* cubic Cl6O4PbZr3 [Fm-3m, No. 225], at a pressure of 12 GPa: GGA-PBEsol theoretical band gap 1.55 eV
* orthorhombic B2CoFe [Pmc2_1, No. 26]: GGA-PBE ρ 7.217 g cm⁻³, mean NN distance 1.960 Å
* cubic NZr [Fm-3m, No. 225], at a pressure of 9 GPa: revPBE electronic density of states at the Fermi level N(EF) 0.338 states/eV per atom, average band velocity magnitude at EF 10.11 10⁵ m/s
* orthorhombic ordered Hf0.25Zr0.75O2 [Cmmm, No. 65], lattice parameters set to HfSn3O8 values: GGA-PBE (remark: doubtful) effective mass of electrons 0.85 m₀
* hexagonal AlBN2 [P-62m, No. 189], at a pressure of 1 GPa: rev-vdW-DF2 atomic volume 10.8 Å3/atom
* tetragonal Al2BaO6Ti [P4/mmm, No. 123]: r²SCAN atomic volume 10.3 Å3/atom
* HfTiO4 [P-4m2]: BLYP (remark: doubtful) effective mass of electrons 1.06 m₀
* monoclinic CN2Ta2Zr [Cm, No. 8]: GGA-PBE mean density of states in a window of roughly ±0.4 eV centred on EF 0.413 states/eV per atom
* trigonal O2Ti [P3_121, No. 152], -1.5% strain applied along the [0001] axis: GGA-PBE theoretical Eg^dir 3.471 eV [lab value: unstrained O2Ti (anatase, I41/amd): smallest direct gap 3.98 eV (experiment quoted from earlier work)]
* Mg3GeO4 [Cmmm]: GGA-PBE ρ 4.056 g cm⁻³, mean NN distance 2.155 Å, unit cell dimension a 6.278 Å, unit cell dimension b 8.823 Å, length of lattice vector c 3.097 Å, mean bond length between the Ge site and its 6 nearest neighbours 2.308 Å
* rhombohedral ordered Cd0.5Zn0.5Se [R3m, No. 160], under biaxial strain of +2% in the (0001) plane: PBE+D3(BJ) energy difference ΔE with respect to the unstrained lattice 5.624 meV atom⁻¹, half-trace of the in-plane stress tensor (compression negative) 1.816 GPa
* alpha-Bi2SeO5 [Aem2], -4.5% biaxial strain in the (100) plane: r2SCAN+D3(BJ) effective mass of electrons 0.67 m₀
* orthorhombic AuInO [Cmme, No. 67], under biaxial strain of -2% in the (100) plane: PET-MAD-S 1.6 (machine-learned potential) atomic volume 19.9 Å3/atom
* cubic InScSn [F-43m, No. 216], lattice parameters set to ScAuSn values: r²SCAN mean density of states in a window of roughly ±0.2 eV centred on EF 0.780 states/eV per atom, average band velocity magnitude at EF 4.327 10⁵ m/s, elastic stiffness c11 104.7 GPa, elastic stiffness c12 103.9 GPa, elastic stiffness c44 -26.52 GPa
* cubic H2Lu, under biaxial strain of +0.5% in the (111) plane: GGA-PBEsol lowest Γ-point phonon frequency excluding acoustic modes (imaginary reported as negative) 985.3 1/cm
* orthorhombic Co2Ir [Immm, No. 71], under biaxial strain of +3% in the (010) plane: GGA-PBE maximum distance from Co to its first-shell neighbors 2.705 Å, out-of-plane strain normal to (010) -2.956 %
* monoclinic O2Si [C2, No. 5], under biaxial strain of +1.5% in the (001) plane: GGA-PBEsol effective mass of electrons 0.58 m₀ [lab value: O2Si (amorphous): electron mass 0.5 m_e (film, tunnelling effective mass, thermally grown thin oxide, Fowler-Nordheim tunnelling)]
* tetragonal ordered Ge0.5Sn0.5O [P4mm, No. 99]: PET-OMat-S (machine-learned potential) elastic stiffness c44 31.26 GPa
* Y2SSe2 [P-6m2]: MACE-MPA-0 (machine-learned potential) elastic stiffness c44 6.99 GPa
* cubic ordered Ge0.5Si0.5O2 [F-43m, No. 216], lattice parameters set to SnSiO4 values: B3LYP theoretical band gap 3.89 eV
* WMoCo6 [P-6m2]: r²SCAN net magnetic moment μ 0.46 μB per atom
* orthorhombic Pb3Si2Sn3 [Pmm2, No. 25], at a pressure of 1 GPa: GGA-PBE mean density of states in a window of roughly ±0.2 eV centred on EF 0.174 states/eV per atom
* cubic CdCl3Cs [Pm-3m, No. 221], lattice parameters set to CsCdBr3 values: r²SCAN mean NN distance 3.004 Å, mean bond length between the Cl site and its 2 nearest neighbours 2.775 Å
* HgBi2O6 [P42/mnm]: GGA-PBE (remark: doubtful) mean density of states in a window of roughly ±0.4 eV centred on EF 0.247 states/eV per atom